Simulation summary

At the PET-OMat-S (machine-learned potential) level, Fe4IrPdSi2 (P-4m2) shows a bulk modulus of 188 GPa. At the LDA level, Ba4Co (Pm-3m) shows a bulk modulus of 24 GPa. At the PET-MAD-S 1.6 (machine-learned potential) level, TaPd$_7$ (Fm-3m) shows a bulk modulus of 183 GPa. At the PET-OMat-S (machine-learned potential) level, Ge$_3$Sn$_2$S$_2$Te$_3$ (R3m) shows a bulk modulus of 31 GPa. According to PBEsol, Ta$_2$Co$_2$Ag (P4/mbm) has a bulk modulus of 215 GPa. At the MACE-MPA-0 (machine-learned potential) level, LiN3 (R-3m) (remark: doubtful: the cell is unstable against strain in DFT) shows a bulk modulus of 34 GPa. Measurements on LiN3 (C2/m) find a bulk modulus of 19.1 GPa (equation of state). According to SevenNet-0 (machine-learned potential), Rh$_2$HgGa (P4$_2$/mmc) has a bulk modulus of 155 GPa. At the PET-OMat-S (machine-learned potential) level, Ba$_2$UCrO$_6$ (Fm-3m) shows a bulk modulus of 130 GPa. According to PBEsol, Li$_2$Y$_2$SiS$_6$ (Cc) has a bulk modulus of 42 GPa. At the r2SCAN level, Cs$_2$GeCl$_2$At$_2$ (I4/mmm) shows a bulk modulus of 15 GPa. At the MACE-MPA-0+D3(BJ) (machine-learned potential) level, In$_2$Al$_2$P$_3$Sb (Cm) shows a bulk modulus of 77 GPa. At the EAM (force field) level, Fe12NiPd3 (Pm-3m) shows a bulk modulus of 177 GPa.